* tetragonal Fr<sub>2</sub>LiNaS<sub>2</sub> (space group P-4m2): DFT-PBEsol calculated smallest direct gap 2.265 eV
* CO<sub>2</sub>-V: DFT-PBEsol elastic constant C33 309.0 GPa, elastic constant C44 169.4 GPa, Poisson's ratio (Hill average) 0.166, longitudinal speed of sound in a polycrystal 9.968 km/s, transverse speed of sound in a polycrystal 6.309 km/s, elastic Debye temperature 1051 K; vs experiment: CO2 (Pa-3): Poisson's ratio 0.26 (80 K), longitudinal speed of sound 2.9 km/s (80 K, sound velocity measurement by Yamashita and Kato), transverse speed of sound 1.65 km/s (80 K, sound velocity measurement by Yamashita and Kato); CO2 (solid, Pa-3): Debye temperature 140 K (calorimetric, from low-temperature heat capacity)
* trigonal CGe<sub>3</sub>Sn<sub>8</sub> (space group P3m1), biaxial ε<sub>∥</sub> = -3%, (0001) plane: MS2 density of states within about 0.4 eV of the Fermi level 0.195 states/eV per atom
* trigonal C<sub>4</sub>Hf<sub>2</sub>MoSi (space group P3m1), ordered, space group P3m1, 30% unlike pairs: PET-MAD-S 1.6 (machine-learned potential) bulk modulus 170 GPa